Simulation summary

At the HSEsol level, pilsenite (Bi4Te3) [R-3m] shows a volume of 33.7 Å³ per atom. Experiment gives it a volume of 34.22 Å³/atom (diffraction).
According to DFT (PBEsol), trigonal ordered Sn0.25Si0.75 [P3m1] ((0001) biaxial strain, ε = +0.75%) has a volume of 23.5 Å³ per atom.